Within DFT (PBE), a neutral Cu(Al) center in tetragonal Ru2CoCuAl8 (P4/mmm) (24-atom cell, chemical potentials of the pure elements) is found to have a formation energy of 0.57 eV. Within DFT (PBE), monoclinic YSc2In2N5 (C2/m) is found to have a mean electron effective mass of 0.49 electron masses. Within DFT (PBEsol), the (001) surface of rock-salt NbC (Fm-3m) (13.5 Å film) (remark: doubtful: it includes the strain energy of another functional's geometry) is found to have a surface energy of 1.58 J/m². When NbC (Fm-3m) is measured, the mean surface energy is 2.35 J/m². Within PET-OMat-S (machine-learned potential), the (010) surface of BiSbSeTe2 (Cm) (8.5 Å film) is found to have a surface energy of 0.22 J/m². Within GFN1-xTB (tight binding), tetragonal SnSi5 (I-4m2) is found to have a volume of 23.4 Å³ per atom. A sheet of WS2 (P63/mmc) (5 layers) was studied in r²SCAN+rVV10, where its cleavage energy equals 0.39 J/m². Within r²SCAN+D3(BJ), rock-salt NaF is found to have a bulk modulus of 57 GPa. Experimentally, it has a bulk modulus of 46.5 GPa (NaCl structure, 298 K, adiabatic). The (010) surface of Zr2Ti2NbN5 (Immm) (8.8 Å film) was studied in DFT (PBE), where its work function equals 2.55 eV. Mg6Zn2BN (P4/mmm) was studied in r²SCAN+rVV10, where its density of states within about 0.4 eV of the Fermi level equals 0.365 states/eV per atom. The (10-10) facet of CsNiCl3-type CsCdBr3 (thickness t = 6.6 Å) was studied in DFT (PBE), where its calculated band gap equals 3.19 eV. In the lab, bulk CsCdBr3 (P63/mmc) shows an optical gap of 4.1 eV (experimental value quoted from earlier work). Within DFT (PBEsol), the (11-20) facet of trigonal LaAgZnAs2 (P3m1) (thickness t = 8.6 Å) is found to have a surface energy of 0.78 J/m². Se substituting for As (next to 2 Hf and 4 Mo) in HfMoAs2 (Imm2) (1 in 18) was studied in DFT (PBE) (remark: doubtful: it includes the strain energy of another functional's geometry), where its substitution energy equals 0.12 eV. monoclinic Bi4S3Te3 (C2/m) was studied in r²SCAN+rVV10 (remark: doubtful: it includes the strain energy of another functional's geometry), where its formation energy equals -0.32 eV per atom. A neutral v(Ga) center (site 2 of 2) in trigonal GaAlN2 (P3m1) (32 atoms/cell) was studied in HSEsol (remark: doubtful), where its calculated widest gap near the Fermi level equals 1.002 eV. Within DFT (PBE), a (0001) film of ScHf3 (about 10 Å thick, with Zr for the outermost Hf) is found to have a mean distance to the nearest neighbour of 3.009 Å, a height between the outermost atoms of 7.744 Å and a distance from a replaced site to the nearest atom of the rest of the film of 2.984 Å. Within PET-OMat-S (machine-learned potential), tetragonal MnPdNiAl (P4mm) is found to have a volume of 13.5 Å³ per atom.